Sc3AlN4 [Pm-3m], at 15 GPa
functional: WC
calculated band gap: 0.2 eV

ordered Ta$_{0.25}$Nb$_{0.75}$Pt [Fmm2]
functional: PET-OMAD-S (machine-learned potential)
transverse speed of sound in a polycrystal: 2.522 km/s
elastic Debye temperature: 333.7 K

AlBiMg$_2$O$_6$ [R3]
functional: AM05
mean electronic relative permittivity: 4.588
long-wavelength refractive index (mean over directions): 2.142
birefringence (extraordinary less ordinary index): 0.041

Al$_5$As$_2$P$_2$Sb [R3m], external pressure of 3 GPa
functional: GGA-PBEsol
volume: 22 Å³/atom

delta-AuSn [P63/mmc], -2.4% biaxial strain in the (0001) plane
functional: r2SCAN+D3(BJ)
volume: 22 Å³/atom
measured: unstrained AuSn (P63/mmc): volume 22.35 Å³/atom (diffraction)

GePtZr [F$\bar{4}$3m]
functional: PET-OMat-S (machine-learned potential)
lowest optical phonon at the zone centre (negative if imaginary): 167.3 cm⁻¹

AgSn$_3$Sr [I4mm]
functional: vdW-DF
lowest optical phonon at the zone centre (negative if imaginary): 26.19 cm⁻¹

Rh3Al [P63/mmc], on the lattice of Rh3In
functional: HSE06 hybrid DFT
density of states within about 0.2 eV of the Fermi level: 0.560 states/eV per atom

As$_3$Ca$_4$Cs [P4/mmm]
functional: MS0
calculated band gap: 1.0 eV

As$_2$PSb$_3$Y$_6$ [C2/m]
functional: GGA-PBEsol
mean distance from the Y site to its 6 nearest neighbours: 2.955 Å

AuCl$_2$INaRb$_3$ [Pm], [100], [010] shear strain component = +2.25%
functional: GGA-PBEsol
lowest optical phonon at the zone centre (negative if imaginary): 27.43 cm⁻¹

CdPd [Pm$\bar{3}$m], with the lattice vectors of PdIn
functional: AM05
remark: doubtful
mean Fermi velocity: 7.841 10⁵ m/s

Ag$_3$CaGa$_2$ [Cmmm], under biaxial strain of +2% in the (001) plane
functional: HISS
calculated band gap: 0.0 eV

CaGa$_4$YZn$_2$ [Amm2]
functional: PET-OMat-S (machine-learned potential)
lowest optical phonon at the zone centre (negative if imaginary): 72.57 cm⁻¹

Au$_2$NiZn$_3$ [P4/mmm]
functional: GGA-PBEsol
density of states within about 0.2 eV of the Fermi level: 0.343 states/eV per atom

MgSe$_2$ [I4/mcm]
functional: GGA-PBEsol
volume: 20 Å³/atom